First-principles data

crystal; symmetry; system; method; remark; result; experimental value
weberite-type O7TaY3; C2221; -; r2SCAN; -; electron band mass 1.18 mₑ; -
trigonal CaMoO6Ti; P312; -; PBEsol; -; electron band mass 2.37 mₑ; -
GaInB2N4; P2/m; -; PBEsol; -; "frequency of the lowest Γ-point optical mode (negative values denote imaginary frequencies) 113.2 cm^-1; average high-frequency dielectric constant 5.438; isotropically averaged refractive index n(λ → ∞) 2.332"; -
HfMoTe4; -; isolated sheet, -0.8% in-plane biaxial strain; r2SCAN; -; "strain energy per atom 1.571 meV per atom; avg. in-plane σ2D (tension > 0) -0.722 N/m"; -
rhombohedral GeSSeSn; R3m; -; LDA; -; "second-order elastic constant C44 41.91 GPa; Poisson's ratio from the Hill-averaged bulk and shear moduli 0.245; longitudinal wave velocity of the polycrystalline aggregate 4.084 km/s; aggregate shear-wave velocity VS 2.372 km/s; Debye temperature derived from elastic moduli 278.3 K"; -
CsHgBr3; Pm-3m; -; PBEsol; -; volume 34.2 Å3/atom; volume 38.42 Å³/atom (diffraction)
orthorhombic Mn2Nb4Si5; Ibam; -; PBE; -; max. atomic spin moment ms 2.080 μB; -
Bi2SeTe2; -; isolated sheet; PBE+D3; -; electron affinity (EA) 4.58 eV; -
AgBiO2; P21/m; -; r2SCAN; doubtful: it includes the strain energy of another functional's geometry; ΔEf -0.89 eV atom⁻¹; -
cubic FHY; F-43m; at 12 GPa; AM05; -; "N(E) within ~0.2 eV of EF 0.380 states/eV per atom; Fermi-surface average of vF 4.643 10⁵ m/s"; -
ZnGeN2; R3m; -1.6% biaxial strain in the (0001) plane; mBJ; -; theoretical band gap 0.42 eV; unstrained ZnGeN2 (orthorhombic, Pna21): band gap 3.3 eV
trigonal ordered ReSe0.25Te1.75; P3m1; -; r2SCAN; doubtful: it includes the strain energy of another functional's geometry; ΔEf 0.14 eV atom⁻¹; -
hexagonal ClNTi2; P-6m2; -; PET-OMat-S (machine-learned potential); -; volume 12.6 Å3/atom; -
trigonal CuIn; P-3m1; -; PBE; doubtful; Fermi-surface average of vF 9.318 10⁵ m/s; -
monoclinic Mo4SSeTe6; Pm; under uniaxial strain of +1% in the [010] direction, other dimensions fixed; PBE+D3(BJ); -; "mh* (harmonic average over directions) 1.248 mₑ; strain energy per atom 0.943 meV per atom; uniaxial stress (tension positive) 1.446 GPa"; -
K4CuAs2; R-3m; -; PET-OMat-S (machine-learned potential); -; volume 36.3 Å3/atom; -
cubic K2O3Sn2; I213; (111) biaxial strain, ε = +1.6%; PBEsol; -; volume 21.0 Å3/atom; unstrained K2O3Sn2 (R-3m): volume 21.28 Å³/atom (diffraction)
tetragonal Cu2O4Si; I-42m; -; HSE06; not the ground state; net magnetization 0.29 μB/atom; -
orthorhombic Fe3Ni3Si2; Pmmm; -; MACE-MPA-0 (machine-learned potential); -; volume 11.2 Å3/atom; -
hexagonal N2TaV; P-6m2; at 3 GPa; SCAN; -; volume 9.6 Å3/atom; -
hexagonal LiMgSn; P63/mmc; -; PBEsol; -; ΔEf -0.27 eV atom⁻¹; -
α-PbO2-type SnO2; Pbcn; -; HSE06@PBE; -; theoretical lowest direct bandgap 3.285 eV; SnO2 (Pbcn): band gap 3.74 eV (film, optical transmission)
orthorhombic Al3N7Sc4; Immm; (001) biaxial strain, ε = -2.4%; PBEsol; doubtful: the gap is so narrow that the bands may be inverted; electron band mass 0.27 mₑ; -
trigonal AgGaSSe; P3m1; lattice fixed to that of InGaSSe; optB88-vdW; -; N(E) within ~0.2 eV of EF 0.395 states/eV per atom; -